Q: What does GGA-PBEsol give for Na2Ca2AsSb in P4mm, No. 99 (remark: doubtful)?
A: The harmonic mean of the directional hole effective masses is 1.646 m₀.

Q: What does GFN1-xTB (tight binding) give for ordered Ge0.375Si0.625 in P3m1, No. 156 (-1% biaxial strain in the (0001) plane)?
A: The strain energy is 2.493 meV/atom and the mean in-plane stress (negative in compression) is -1.775 GPa.

Q: What does PET-OMat-S+D3(BJ) (machine-learned potential) give for BiTaCl8 in P2, No. 3?
A: The lowest zone-center optical phonon frequency (negative if imaginary) is 27.34 cm-1.

Q: What does GGA-PBEsol give for Ga2O3 in R-3, No. 148 (-1.2% uniaxial strain along [0001])?
A: The V/N is 10.1 Å³/atom.
When unstrained Ga2O3 (C2/m) is measured, the volume is 10.44 Å³/atom (273 K, diffraction).

Task: estimate the GGA-PBEsol result for RuCo5 in C2/m, No. 12 (-2% biaxial strain in the (100) plane).
Answer: V/N 10.6 Å³/atom

Task: estimate the r2SCAN+rVV10 result for NbWS2Se2 in P-6m2 (-1% biaxial strain in the (0001) plane).
Answer: near-Fermi-level density of states (DOS, window half-width ≈ 0.2 eV) 0.462 states/eV per atom

Task: estimate the PET-OMAD-S (machine-learned potential) result for cubic ZrOS (+1.5% biaxial strain in the (001) plane).
Answer: V/N 15.4 Å³/atom
When unstrained ZrOS (P213) is measured, the volume is 15.40 Å³/atom (diffraction).

Q: What does GGA-PBEsol give for Zr2RuNiSi2 in R-3m?
A: The V/N is 17.3 Å³/atom.

Q: What does PBEsol+D3(BJ) give for Li2MgGeO4 in C2/m, No. 12 (remark: doubtful)?
A: The harmonic mean of the directional hole effective masses is 1.185 m₀.

Task: estimate the GGA-PBE result for wüstite (FeO) (started as rocksalt).
Answer: heat of formation -0.87 eV per atom
Experiment gives FeO (Fm-3m) a formation enthalpy of -272 kJ/mol.

Q: What does PBE+D3 give for InAu2Sb3 in Imm2, No. 44 (remark: doubtful: it includes the strain energy of another functional's geometry)?
A: The heat of formation is 0.05 eV per atom.

Q: What does LDA give for TiAl in P-6m2, No. 187 (-1% biaxial strain in the (0001) plane) (remark: without LO-TO splitting)?
A: The highest phonon wavenumber at q = 0 (without LO–TO splitting) is 354 cm-1.